DFT results

Ni3Sc2Si (P6_3/mmc)
functional: DFT-r2SCAN
bulk modulus: 156 GPa

GdMg3 (Pm-3m)
functional: DFT-r2SCAN
bulk modulus: 39 GPa

AuLaSn (Pnma)
functional: DFT-r2SCAN
bulk modulus: 61 GPa

CuPdPtZn (I4/mmm)
functional: r2SCAN+rVV10
bulk modulus: 197 GPa

OSV3 (Cmcm)
functional: DFT-PBE
bulk modulus: 216 GPa

europium hydride chloride (P4/nmm)
functional: DFT-r2SCAN
bulk modulus: 45 GPa

AuGd2Ge4Pt3 (P-4m2)
functional: DFT-r2SCAN
bulk modulus: 136 GPa

Al3CuLa (I4mm)
functional: DFT-r2SCAN
bulk modulus: 86 GPa

BaGe2Mg4 (P4_2/mnm)
functional: DFT-PBE
bulk modulus: 42 GPa

EuNi2P2 (I4/mmm)
functional: DFT-r2SCAN
bulk modulus: 115 GPa
observed: bulk modulus 103 GPa (single crystal, single-crystal XRD in diamond anvil cell)

As2AuCdLa (P2/m)
functional: r2SCAN+rVV10
bulk modulus: 69 GPa

Eu2FeH6 (Fm-3m)
functional: DFT-r2SCAN
bulk modulus: 60 GPa

scheelite-type calcium molybdate (I4_1/a)
functional: DFT-r2SCAN
bulk modulus: 85 GPa
observed: bulk modulus 80.5 GPa (single crystal, 298 K, Reuss value from single-crystal elastic constants)

Bi2O6Zn (P4_2/mnm)
functional: r2SCAN+rVV10
bulk modulus: 152 GPa

N2UW (Pnma)
functional: DFT-r2SCAN
bulk modulus: 261 GPa

LiLu2Os3 (P6_3/mmc), spin polarisation off
functional: DFT-r2SCAN
bulk modulus: 165 GPa

rhombohedral lithium niobate (R3c)
functional: DFT-r2SCAN
bulk modulus: 117 GPa
observed: bulk modulus 112 GPa

AuPdSb4 (P2_1/c)
functional: DFT-r2SCAN
bulk modulus: 87 GPa

AlCuLu (P-62m)
functional: DFT-r2SCAN
bulk modulus: 97 GPa

ClKO4Si2 (R-3m)
functional: r2SCAN+rVV10
bulk modulus: 37 GPa

CsNaSe3 (Cmc21), no spin
functional: r2SCAN+rVV10
bulk modulus: 19 GPa

Zr3O (R-3c)
functional: DFT-PBE
bulk modulus: 133 GPa

Al3CoFe4O12 (R3)
functional: r2SCAN+U
bulk modulus: 226 GPa

In3Ru (P4_2/mnm)
functional: DFT-r2SCAN
bulk modulus: 94 GPa